formula; space group; system; method; result; expt.
GaH3; Immm; -; r²SCAN+D3(BJ); "theoretical density 3.348 g/cm3; a-axis lattice constant 2.623 Å; lattice constant c 8.045 Å"; -
AgBa₂O₂Br; R-3m, no. 166; -; r2SCAN meta-GGA; "theoretical density 5.056 g/cm3; average nearest-neighbor distance 2.442 Å; a-axis lattice constant 4.274 Å; lattice constant c 30.80 Å; mean bond length between the Ag site and its 2 nearest neighbours 2.025 Å"; -
Al₄Hf₂La; I4/mmm, no. 139; -; r2SCAN meta-GGA; "theoretical density 6.793 g/cm3; average nearest-neighbor distance 2.841 Å; a-axis lattice constant 7.179 Å; lattice constant c 5.727 Å; mean bond length between the Hf site and its 10 nearest neighbours 2.951 Å"; -
orthorhombic CuSrO₂; -; -; r2SCAN meta-GGA; "theoretical density 5.641 g/cm3; average nearest-neighbor distance 2.102 Å; a-axis lattice constant 3.392 Å; b 11.30 Å; lattice constant c 5.629 Å; mean bond length at the Cu site for 4-fold coordination 1.945 Å"; density = 5.32 g/cm³ (single crystal, X-ray density), a = 3.577, b = 16.342, c = 3.918 Å (orthorhombic zigzag-chain, single crystal, Cmcm setting, on the paper's own axes)
AlKS₂; R-3m, no. 166; -; r2SCAN meta-GGA; "theoretical density 2.644 g/cm3; average nearest-neighbor distance 2.623 Å; a-axis lattice constant 3.617 Å; lattice constant c 21.65 Å; mean bond length between the Al site and its 6 nearest neighbours 2.459 Å"; -
InZrSb₂; Amm2, no. 38; -; r2SCAN meta-GGA; "theoretical density 7.426 g/cm3; average nearest-neighbor distance 2.919 Å; a-axis lattice constant 4.322 Å; b 4.030 Å; lattice constant c 11.55 Å; mean bond length between the In site and its 7 nearest neighbours 2.973 Å"; -
Ga₃AlPAsSb₂; Pm, no. 6; -; r2SCAN meta-GGA; "theoretical density 4.842 g/cm3; average nearest-neighbor distance 2.485 Å; a-axis lattice constant 7.174 Å; b 4.140 Å; lattice constant c 7.175 Å; conventional unit cell angle β 109.6 degrees"; -
GaAl₂InBAs₅; Cm, no. 8; -; HSE06 hybrid DFT; "theoretical density 4.759 g/cm3; average nearest-neighbor distance 2.327 Å; a-axis lattice constant 20.66 Å; b 3.919 Å; lattice constant c 5.583 Å; conventional unit cell angle β 105.6 degrees"; -
GaAlIn₄P₂Sb₄; P1, no. 1; -; r2SCAN meta-GGA; "theoretical density 5.151 g/cm3; average nearest-neighbor distance 2.539 Å; a-axis lattice constant 7.552 Å; b 7.591 Å; lattice constant c 7.596 Å; mean bond length at the Al site for 4-fold coordination 2.597 Å"; -
Mo₂W₂NbC₅; P3m1, no. 156; -; r2SCAN meta-GGA; "theoretical density 11.16 g/cm3; average nearest-neighbor distance 2.193 Å; a-axis lattice constant 2.935 Å; lattice constant c 14.20 Å; mean bond length between the Nb site and its 6 nearest neighbours 2.271 Å"; -
AlIn₃P₂Sb₂; P3m1, no. 156; -; r2SCAN meta-GGA; "theoretical density 4.879 g/cm3; average nearest-neighbor distance 2.591 Å; a-axis lattice constant 4.312 Å; lattice constant c 14.31 Å; mean bond length between the In site and its 4 nearest neighbours 2.708 Å"; -
NiMnTaTi; F-43m, no. 216; under biaxial strain of -0.5% in the (001) plane; r2SCAN meta-GGA; "theoretical density 10.43 g/cm3; average nearest-neighbor distance 2.606 Å; min. Ti–1NN distance 2.606 Å; longest Ti bond length in the first coordination shell 2.606 Å; (001) out-of-plane strain 0.605 %"; -
CaFeOS; P21; -; r2SCAN meta-GGA; "theoretical density 3.414 g/cm3; average nearest-neighbor distance 2.127 Å; a-axis lattice constant 3.776 Å; b 5.729 Å; lattice constant c 6.744 Å; conventional unit cell angle β 106.2 degrees"; -
Ga₄InP₅; R3m, no. 160; -; HSE06 hybrid DFT; "theoretical density 4.251 g/cm3; average nearest-neighbor distance 2.379 Å; a-axis lattice constant 3.923 Å; lattice constant c 48.22 Å; mean bond length between the P site and its 4 nearest neighbours 2.407 Å"; -
VNaTe₃; C222₁, no. 20; -; DFT (PBEsol); "theoretical density 5.483 g/cm3; average nearest-neighbor distance 2.716 Å; a-axis lattice constant 7.227 Å; b 12.89 Å; lattice constant c 5.938 Å; mean bond length between the Na site and its 12 nearest neighbours 3.651 Å"; -
Bi₂Sn₂STe₄; P-3m1, no. 164; -; r²SCAN+rVV10; "theoretical density 6.960 g/cm3; average nearest-neighbor distance 3.032 Å; a-axis lattice constant 4.350 Å; lattice constant c 17.44 Å; mean bond length between the Bi site and its 6 nearest neighbours 3.157 Å"; -